r²SCAN predicts that hexagonal SnAlNb$_4$C$_2$ (space group P$\bar{6}$m2, No. 187) has a volume of 15.2 Å³ per atom.
r2SCAN+U gives orthorhombic FeNa$_2$KO$_3$ (space group Pnma, No. 62) a volume of 14.7 Å³ per atom. In the lab, FeNa2KO3 (Pnma) shows a volume of 14.69 Å³/atom (diffraction).
r²SCAN gives tetragonal ZnLa$_2$N$_2$ (space group I4/mmm, No. 139) a volume of 18.1 Å³ per atom.
r²SCAN gives tetragonal In$_5$PtLa (space group P4/mmm, No. 123) a volume of 24.6 Å³ per atom.